Simulation summary

Q: What does r²SCAN+rVV10 give for the (001) surface of Pd2Se3 (space group Pmmn)?
A: The ionization potential is 4.9 eV.

Q: What does r2SCAN give for the (0001) facet of CuSiSbTe (space group R3m)?
A: The adsorption energy of H by r2SCAN is 0.26 eV.

Q: What does PBEsol give for Al₃Zr₂C₄ (space group P6₃/mmc)?
A: The energy of formation is -0.5 eV per atom.

Task: estimate the r2SCAN result for the (011̄2) facet of Ta₆Rb₈O₁₉ (space group R3̄).
Answer: surface energy 0.2 J/m²

Q: What does r²SCAN+rVV10 give for CeMgGa3 (space group I-4m2)?
A: The bulk modulus is 68 GPa.

Task: estimate the an optimally tuned hybrid (PBE-based, with a spin-orbit correction) result for Ta2As4O15 (space group P21).
Answer: theoretical excess of the least direct gap over the band gap, by the optimally tuned hybrid 0.05 eV

Task: estimate the r²SCAN+rVV10 result for Fe₅GdSi₃ (space group P4/mmm).
Answer: largest atomic moment 7.14 μB, magnetisation 0.41 T, size of the spin polarisation at Fermi level 23 % and lead of parallel spins over the best other order -14 meV per magnetic atom

Task: estimate the a search for surface states (r²SCAN) result for Ga₂CaSb₂O₇ (space group R32) (face: (1 1 0), atoms: as cut).
Answer: theoretical part of the gap that surface states fill 3.35 eV, theoretical reach of filled surface states into the gap 1.46 eV and theoretical reach of empty surface states into the gap 1.88 eV

Q: What does r²SCAN+rVV10 give for Be₂ZnS₃ (space group Cmc2₁)?
A: The mean surface energy of the equilibrium shape is 0.85 J/m², the share of the equilibrium shape on its main form of face is 23 %, the flatness of the equilibrium shape is 1.01 and the formation energy of a 5 nm particle is -1.025 eV per atom.

Task: estimate the r2SCAN result for Ca7CdZr12O32 (space group Cm).
Answer: net moment 0.0 μB per atom

Q: What does r2SCAN give for a dilute Cu solute in Ta3AlC2 (space group P63/mmc)?
A: The heat of solution of Cu is 0.82 eV, the heat of solution of Cu at saturation is 1.04 eV, the change of volume by one atom of Cu is -0.4 Å³ and the excess of the heat at saturation over that from the element is 0.22 eV.

When FeSi2 (β, orthorhombic, Cmce) is measured, the density is 4.93 g/cm³ (X-ray).
Q: What does r2SCAN give for iron disilicide (space group Cmce) (without spin polarization)?
A: The density is 5.08 g/cm³ and the cohesive energy is 4.95 eV/atom.

Q: What does r2SCAN give for ordered Mg₂Ge₀.₅Si₀.₅ (space group R3̄m)?
A: The volume is 21 Å³ per atom.

Q: What does r2SCAN give for the (01-18) surface of Zr3TaC2N2 (space group R-3m) (remark: on (01−18), O next to Zr, H to C)?
A: The energy of H2O's fragments side by side in r2SCAN is -1.32 eV.

Experiment gives UB12 (Fm-3m) a volume of 8.01 Å³/atom (diffraction).
Task: estimate the r2SCAN result for uranium dodecaboride (space group Fm3̄m).
Answer: volume 8 Å³ per atom

Task: estimate the r²SCAN+rVV10 result for GaInTe (space group P3m1).
Answer: volume 27 Å³ per atom